Simulation summary

crystal & space group & system & method & V/N [A^3/atom] & experiment \\
\hline
tetragonal SrWO4 & - & - & PET-OMAD-S (machine-learned potential) & 14.4 & - \\
B2 PdCu & - & - & SevenNet-0 (machine-learned potential) & 13.7 & volume 13.34 Å³/atom (diffraction) \\
BeTe & F-43m, #216 & - & MACE-MPA-0 (machine-learned potential) & 23.2 & - \\
In & I4/mmm, #139 & pressure: 4 GPa & PBEsol & 23.7 & In (I4/mmm) at ambient pressure: volume 26.14 Å³/atom (diffraction) \\
B2 TiRu & - & - & PBEsol & 14.1 & volume 14.47 Å³/atom (diffraction) \\
MgCdSe2 & P-4m2 & - & LAK & 28.4 & - \\
Cu3P & P63/mmc, #194 & - & r2SCAN+rVV10 & 12.4 & Cu3P (P63cm): volume 12.48 Å³/atom (diffraction) \\
rock-salt CaS & - & - & PBE+D3(BJ) & 22.3 & volume 23.03 Å³/atom (diffraction) \\